Calculated properties

At the r2SCAN+SOC level, Pu2O3 (plutonium sesquioxide) (space group P-3m1, #164) shows a largest single-site spin moment (m_max) of 4.807 Bohr magnetons and a maximum magnitude of the site-projected orbital moment of 1.298 Bohr magnetons. Experiment gives it an ordered moment of 0.6 μB (powder, for Pu, neutron diffraction below the Neel temperature of 19 K).

At the MACE-MPA-0+D3(BJ) (machine-learned potential) level, Mg4Zn3O7 (space group R3m) shows a bulk modulus B_0 of 170 GPa.

According to DFT (PBEsol), YAuSnS3 (space group Cmcm, #63) (+1.5% biaxial strain in the (001) plane, other dimensions held) has a hole effective mass m_h* harmonically averaged over directions of 0.342 m_e, an E(ε) − E(0) of 2.843 meV atom⁻¹ and an average in-plane normal stress (+ tensile, − compressive) of 1.345 GPa.

According to r2SCAN+D3(BJ), TiMo3Se6Te2 (space group Imm2, #44) (at 4 GPa) has an atomic volume of 20.4 A^3/atom.